Computed values

ordered In0.25Ga0.75As [P3m1, trigonal] was studied in PET-OMAD-S (machine-learned potential), where its average volume per atom equals 24.1 Å³ per atom.
Within DFT-LDA, α-tin monoxide [P4/nmm, tetragonal] is found to have a density of electronic states g(E) within roughly 0.2 eV on either side of the Fermi level of 0.035 states/eV per atom.
Experiment gives unstrained PbO (P4/nmm) a smallest direct gap of 2.84 eV (300 K, optical absorption). alpha-lead(II) oxide [P4/nmm, tetragonal] (-0.5% biaxial strain parallel to (001)) was studied in HSE06@PBE, where its theoretical direct band gap equals 3.273 eV.
Experiment gives AgTaS3 (Cmc21) a volume of 18.39 Å³/atom (diffraction). Within DFT-LDA, AgTaS3 [Amm2] is found to have an average volume per atom of 18.4 Å³ per atom.
HfTaC2 [P4/mmm, tetragonal] was studied in DFT (PBEsol) (remark: without LO-TO splitting), where its highest-frequency Γ mode without LO–TO splitting equals 639 1/cm.
Au2AgSn [Amm2, orthorhombic] was studied in MACE-MPA-0 (machine-learned potential) (remark: without LO-TO splitting), where its highest-frequency Γ mode without LO–TO splitting equals 124 1/cm.
Sc2GeSb2Se7 [P-3m1, trigonal] (+0.75% biaxial strain parallel to (0001)) was studied in DFT-LDA, where its theoretical direct band gap equals 0.414 eV.
Pb2SbAsTe5 [P3m1, trigonal] was studied in DFT-LDA, where its theoretical direct band gap equals 0.224 eV.
PbSi2 [P3m1, trigonal] was studied in DFT (r2SCAN), where its average volume per atom equals 25.8 Å³ per atom.
ScLuAl2O6 [P2_1/c, monoclinic] was studied in DFT (r2SCAN), where its harmonic mean of the directional hole effective masses equals 1.285 m0.
WNb2ReS8 [P-6m2, hexagonal] was studied in GFN1-xTB (tight binding), where its average volume per atom equals 16.6 Å³ per atom.
potassium cadmium trichloride [Pm-3m, cubic] was studied in DFT (PBE), where its average volume per atom equals 28.8 Å³ per atom.
Within DFT (PBEsol), Be2CuZnAl2 [Pm] is found to have a density of electronic states g(E) within roughly 0.4 eV on either side of the Fermi level of 0.242 states/eV per atom.
Within DFT (PBE), wurtzite gallium antimonide [P6_3mc, hexagonal] (+3.6% biaxial strain in (0001), no Poisson relaxation) is found to have a strain energy per atom of 23.98 meV per atom and a ⟨σ∥⟩ (tension positive) of 3.288 GPa.
As measured, unstrained BaTiO3 (Pm-3m) has a band gap of 3.41 eV (thermal gap from high-temperature equilibrium conductivity (above 600 C), conductivity minimum vs PO2). cubic barium titanate (+3% biaxial strain in (110), no Poisson relaxation) was studied in GW (G₀W₀@PBE), where its theoretical band gap equals 2.71 eV.
Experiment gives GaN (P63mc) a density of 6.1 g/cm³ (hexagonal, 293 K) and a = 3.18, c = 5.17 Å. Within DFT-LDA, gallium nitride is found to have a crystallographic density Dx of 6.274 g/cm³, a mean nearest-neighbour (NN) spacing of 1.929 angstrom, a lattice parameter along the a axis of 3.154 angstrom, a lattice parameter c of 5.143 angstrom and an average distance from the Ga site to its 4 nearest neighbors of 1.931 angstrom.
Within PET-OMat-S (machine-learned potential), TaW3Mo2 [Amm2, orthorhombic] (shear strain of +6.75% between the [100] and [001] directions) is found to have a strain energy per atom of 24.45 meV per atom and a shear stress τ of 7.468 GPa.
Within rev-vdW-DF2, CrCo3Tl2Se4 [P-4m2] (remark: doubtful) is found to have a density of electronic states g(E) within roughly 0.2 eV on either side of the Fermi level of 0.516 states/eV per atom, a spin polarization near the Fermi level of 40.68 % and a largest local magnetic moment (spin contribution) of 2.593 μ_B.
Measurements on unstrained CdS (P63mc) find a volume of 25.12 Å³/atom (diffraction). Within Stillinger-Weber (force field), hexagonal cadmium sulfide (+1% biaxial strain parallel to (0001)) is found to have an average volume per atom of 25.2 Å³ per atom.
ordered Sb2S1.5Se1.5 [Pmc2_1, orthorhombic] (ε_[001] = +1.2%, uniaxial) was studied in MACE-MPA-0+D3(BJ) (machine-learned potential), where its average volume per atom equals 25.7 Å³ per atom.
InGa3AlP5 [R3m, rhombohedral] (+0.75% biaxial strain parallel to (0001)) was studied in DFT (PBEsol) (remark: doubtful), where its ε∞ (isotropic average) equals 10.33 and its long-wavelength refractive index n∞ averaged over polarisation directions equals 3.214.
MnPdOSe [Cm, monoclinic] was studied in DFT-LDA, where its density of electronic states g(E) within roughly 0.4 eV on either side of the Fermi level equals 0.651 states/eV per atom and its largest local magnetic moment (spin contribution) equals 2.617 μ_B.
Cs2Pb2Cl3I3 [Pmm2, orthorhombic] (under 0.5 GPa) was studied in DFT (PBE), where its average volume per atom equals 43.8 Å³ per atom.
rock-salt TiC [Fm-3m] (+3% biaxial strain in the (111) plane, other dimensions held) was studied in DFT (PBE) (remark: without LO-TO splitting), where its highest-frequency Γ mode without LO–TO splitting equals 460 1/cm.
Ge3SiO8 [C2/m] (+0.75% uniaxial strain along [100]) was studied in DFT (PBEsol), where its maximum first-shell bond length around oxygen equals 1.929 angstrom and its average Poisson strain equals -0.239 %.
ordered W0.5Mo0.5N [Pmm2, orthorhombic] was studied in optB86b-vdW, where its average volume per atom equals 10.2 Å³ per atom.
Within SCAN, Sr2ZrPbO6 [P4mm, tetragonal] (remark: doubtful: it includes the strain energy of another functional's geometry) is found to have an E_f of -2.74 eV/atom.
Within DFT (PBEsol), CoAl [P213] (remark: without LO-TO splitting) is found to have a highest-frequency Γ mode without LO–TO splitting of 418 1/cm.
perovskite magnesium metagermanate (+1% biaxial strain parallel to (001)) was studied in DFT (PBEsol), where its maximum first-shell bond length around magnesium equals 2.117 angstrom and its perpendicular strain ε⊥ along the (001) normal equals -0.655 %.
Within DFT (PBE), TiMoN2 [Pmm2, orthorhombic] (+1% biaxial strain parallel to (100)) (remark: doubtful) is found to have a density of electronic states g(E) within roughly 0.2 eV on either side of the Fermi level of 0.094 states/eV per atom.
Within CHGNet 0.3.0 (machine-learned potential), ordered Hf0.5Ti0.5N [P-6m2, hexagonal] (ε_[1-100] = +1%, uniaxial) is found to have an average volume per atom of 10.7 Å³ per atom.
YSc2Al3N6 [C2, monoclinic] was studied in DFT-LDA, where its harmonic mean of the directional hole effective masses equals 0.421 m0.